DFT results

[PET-OMat-S (machine-learned potential)] NiAg5In4 (C2/m), +2.4% biaxial strain in the (001) plane: volume = 21.8 Å³/atom
[r²SCAN] GaAl2As3 (P3m1): density = 4.223 g/cm³, mean distance to the nearest neighbour = 2.454 Å, lattice constant a = 4.001 Å, lattice constant c = 19.77 Å, mean distance from the As site to its 4 nearest neighbours = 2.457 Å
[r2SCAN+rVV10] Mg4Zn3O7 (R3m): calculated smallest direct gap = 3.012 eV
[r²SCAN] lanthanum iron oxide (Imma): bulk modulus = 179 GPa; vs experiment: LaFeO3 (Pnma): bulk modulus = 172 GPa (high-pressure diffraction)
[N12-SX] BaZrSnO5 (C2/c): calculated band gap = 4.34 eV
[OFR2] BaRu2SiP (I4mm), -1% uniaxial strain along [001]: volume = 19.5 Å³/atom
[TM] Au7Ag2In2 (C2/m): density of states within about 0.4 eV of the Fermi level = 0.307 states/eV per atom
[TPSS] LiBi (R-3m) (remark: doubtful): energy relative to the P4/mmm structure = 28.07 meV/atom
[r²SCAN] Hf3PO (Cmcm), on the lattice of Hf3PN: density of states within about 0.2 eV of the Fermi level = 0.487 states/eV per atom, shear modulus (Hill average) = 95.59 GPa, Young's modulus (Hill average) = 244.0 GPa, Poisson's ratio (Hill average) = 0.276, longitudinal speed of sound in a polycrystal = 4.953 km/s, transverse speed of sound in a polycrystal = 2.754 km/s
[SevenNet-0 (machine-learned potential)] La2Ir4GaPb3 (P-4m2) (remark: doubtful: it relaxed to a cell whose proportions differ from the given one's by over 8%): formation energy = -0.31 eV/atom
[HSE06] Fr2ZnCdAs2 (P-6m2): formation energy = -0.41 eV/atom
[PBEsol] Ca2RuSbO6 (C2/m): net magnetic moment = 0.10 μB/atom